DFT results

We ran r²SCAN on AlGa4In2Sb7 in Imm2, #44 and found that its theoretical largest energy gap near the Fermi level is 0.316 eV and its theoretical E_LUMO − E_HOMO is 0.316 eV. We ran HSE06 on a neutral Se vacancy in a sheet of NiSe2 (36-atom cell) and found that its theoretical largest energy gap near the Fermi level is 0.461 eV and its theoretical E_LUMO − E_HOMO is 0.461 eV. We ran mBEEF on a neutral S interstitial in Cs2Ni3S4 in Fmmm (36-atom cell) and found that its theoretical largest energy gap near the Fermi level is 1.247 eV and its theoretical E_LUMO − E_HOMO is 1.247 eV. We ran DD-r2SCANH on Zn3Mg2S4Se in Cm, #8 and found that its theoretical largest energy gap near the Fermi level is 4.060 eV and its theoretical E_LUMO − E_HOMO is 4.060 eV. When substitutional Cd on the Hg site (site 3 of 4) in Hg4Mg2Se3Te3 in P1, #1 (on 1 of 12 sublattice sites) is calculated with r2SCAN50, the theoretical largest energy gap near the Fermi level is 2.927 eV and the theoretical E_LUMO − E_HOMO is 2.927 eV. When WYN3 in R3c, #161 is calculated with LDA, the theoretical largest energy gap near the Fermi level is 1.557 eV and the theoretical E_LUMO − E_HOMO is 1.557 eV. When 4H-SnS2 is calculated with GW (G₀W₀@r2SCAN), the theoretical largest energy gap near the Fermi level is 2.304 eV and the theoretical E_LUMO − E_HOMO is 2.304 eV. Measurements on it find a band gap of 2.22 eV (4-layer polytype, optical absorption). When substitutional Sn on the In site in AlInSc4N6 in Pmm2, #25 (on 1 of 4 sublattice sites) is calculated with r2SCAN+rVV10, the theoretical largest energy gap near the Fermi level is 1.036 eV and the theoretical E_LUMO − E_HOMO is 0.000 eV. When a neutral Cs vacancy in RbCsTe in F-43m, #216 (calculated in a cell of 24 atoms) is calculated with r²SCAN, the theoretical largest energy gap near the Fermi level is 2.264 eV and the theoretical E_LUMO − E_HOMO is 0.000 eV. When AgLaSeTe in P2_1/c, #14 is calculated with HSE06, the theoretical largest energy gap near the Fermi level is 1.237 eV and the theoretical E_LUMO − E_HOMO is 1.237 eV. When Bi2Sr2O5 in P2_1/c, #14 is calculated with HSE06, the theoretical largest energy gap near the Fermi level is 3.228 eV and the theoretical E_LUMO − E_HOMO is 3.228 eV. We ran r²SCAN on substitutional vanadium on the Bi site in alpha-FeBiO3 (on 1 of 8 sublattice sites) (remark: doubtful: the run may have ended in a false, metastable or unconverged electronic or spin state) and found that its theoretical largest energy gap near the Fermi level is 0.743 eV and its theoretical E_LUMO − E_HOMO is 0.000 eV. We ran PBEsol on a neutral S vacancy in FeCsS2O8 in P-3, #147 (calculated in a cell of 36 atoms) (remark: not the ground state; doubtful: two programs disagree under PBEsol) and found that its theoretical largest energy gap near the Fermi level is 0.362 eV and its theoretical E_LUMO − E_HOMO is 0.284 eV. When neutral Li in an interstitial position in LaBrI2 in P2_1/m, #11 (calculated in a cell of 32 atoms) is calculated with r²SCAN (remark: doubtful: the moment doesn't fit the electron count, so bands are partly filled on this k-mesh), the theoretical largest energy gap near the Fermi level is 2.849 eV and the theoretical E_LUMO − E_HOMO is 0.000 eV. We ran r²SCAN on substitutional Sn on the Sb site in a sheet of BiSbSeTe2 (on 1 of 7 sublattice sites) and found that its theoretical largest energy gap near the Fermi level is 0.497 eV and its theoretical E_LUMO − E_HOMO is 0.163 eV. When substitutional S on the O site (site 5 of 5) in Li4TeO5 in P-1, #2 (on 1 of 20 sublattice sites) is calculated with HSE06, the theoretical largest energy gap near the Fermi level is 3.954 eV and the theoretical E_LUMO − E_HOMO is 3.954 eV.